First-principles data

[optB88-vdW] CsCl-type TlI: volume = 37.9 Å³/atom [experimental value: volume 36.99 Å³/atom (diffraction)]
[revPBE+D3] PtTe (R-3m): volume = 21.7 Å³/atom [experimental value: volume 22.65 Å³/atom (diffraction)]
[PBE0] CsCuZrS3 (Cmcm): calculated band gap = 2.25 eV [experimental value: band gap 1.42 eV (diffuse reflectance)]
[rev-vdW-DF2] lawsonite (CaAl2Si2O7(OH)2·H2O) (Cmcm): lattice constant a = 5.849 Å, lattice constant b = 8.855 Å, lattice constant c = 13.191 Å [experimental value: a = 5.854, b = 8.797, c = 13.139 Å (diffraction, on the paper's own axes)]
[OFR2] chalcopyrite CdSnP2: lattice constant a = 5.904 Å, lattice constant c = 11.562 Å [experimental value: a = 5.9, c = 11.52 Å]
[r²SCAN0] MnP-type IrSi: volume = 13.8 Å³/atom [experimental value: volume 13.99 Å³/atom (diffraction)]
[vdW-DF2] KYbSiS4 (P2_1): formation energy = -1.36 eV/atom
[LAK] Ni2Si (Pnma): volume = 11.1 Å³/atom [experimental value: volume 10.92 Å³/atom (diffraction)]
[PBE0] Cs2CuNbSe4 (Fddd): lattice constant a = 5.820 Å, lattice constant b = 14.878 Å, lattice constant c = 25.905 Å [experimental value: a = 5.804, b = 14.486, c = 25.418 Å (293 K, diffraction, on the paper's own axes)]
[BLYP] KV4O10 (Cmcm) (remark: it relaxed far from the starting structure; without LO-TO splitting): highest zone-center phonon = 1023 cm-1
[B3LYP] CdIn2S4 (Fd-3m): volume = 24.2 Å³/atom [experimental value: volume 22.48 Å³/atom (diffraction)]
[PBE+D3] layered LiCoO2 (R-3m) (remark: the highest polar mode's): TO phonon at Γ = 530 cm⁻¹
[AFQMC] SnF4 (I4/mmm), at the r2SCAN+rVV10 geometry: cohesive energy = 3.93 eV per atom [experimental value: cohesive energy 3.69 eV per atom (heats of formation)]
[r2SCAN] α-Sn: volume = 35.4 Å³/atom [experimental value: volume 34.19 Å³/atom (diffraction)]
[r²SCAN+D4] apatite Ca5(PO4)3F: bulk modulus = 98 GPa [experimental value: bulk modulus 94 GPa (apatite, powder, natural mineral, isotropic compact, extrapolated from high pressure to full density, ultrasonic wave propagation)]
[vdW-DF-cx] Ce7Ni3 (P63mc) (remark: it relaxed far from the starting structure): bulk modulus = 61 GPa [experimental value: bulk modulus 24.6 GPa (298 K)]
[revPBE, Reuss's bound, as under hydrostatic pressure] hcp Cd (P6_3/mmc): bulk modulus = 31 GPa [experimental value: bulk modulus 46.7 GPa (300 K)]
[r²SCANh] Cr2AlC MAX phase (P63/mmc): formation energy = 0.01 eV/atom
[revTPSS] B1 LaTe: volume = 33.5 Å³/atom [experimental value: volume 33.22 Å³/atom (diffraction)]
[mBJ] tetragonal TlInSe2 (I4/mcm), at the r2SCAN+rVV10 geometry: calculated least direct gap = 1.23 eV [experimental value: smallest direct gap 1.36 eV (TlSe type, single crystal, forbidden direct transition fit, optical absorption)]
[AM05] A-type Ce2O3: calculated band gap = 0.00 eV [experimental value: band gap 2.4 eV]
[HSE06] NaH3Se2O6 (P21/c): formation energy = -1.03 eV/atom [experimental value: formation enthalpy -1316.6 kJ/mol, or -1.1372 eV/atom (single crystal, 298.15 K, solution/reaction calorimetry)]
[vdW-DF3-opt2] wolframite-type FeWO4: spin moment of Fe = 3.26 μB [experimental value: ordered moment 4.75 μB (for Fe, at 30 K, by neutron diffraction, on a powder)]
[rVV10] Co2SiO4 (Pnma): lattice constant a = 10.347 Å, lattice constant b = 5.995 Å, lattice constant c = 4.854 Å [experimental value: a = 10.304, b = 6.004, c = 4.782 Å (diffraction, on the paper's own axes)]
[r²SCAN+rVV10] bunsenite (NiO): volume = 8.9 Å³/atom [experimental value: volume 9.12 Å³/atom (diffraction)]
[HSE06] orthorhombic CaTa2O6: formation energy = -3.12 eV/atom
[HSE06] rutile NiF2 (P42/mnm): calculated band gap = 5.97 eV [experimental value: band gap 9.0 eV]
[PBE] B2 IrAl (Pm-3m): lattice constant a = 3.015 Å [experimental value: a = 2.983 Å (powder)]
[HSE06] alpha-Li2O: calculated least direct gap = 7.20 eV
[HSE06] YVO4 (I4_1/amd), structure from r2SCAN relaxation (remark: on the structure from r²SCAN, of the electrons alone, at long wavelengths): refractive index = 1.94, birefringence = 0.177 [experimental value: refractive index 2.1 (tetragonal, single crystal, average index), size of the birefringence 0.2268 (single crystal, at 589 nm, positive uniaxial)]
[BEEF-vdW] zinc-blende GaP (F-43m): formation energy = -0.44 eV/atom [experimental value: formation enthalpy -100.4 kJ/mol (zincblende, 298.15 K)]
[BLYP] FeAl2O4 spinel (remark: in its own antiferromagnetic order): magnetic moment = 0.00 μB/atom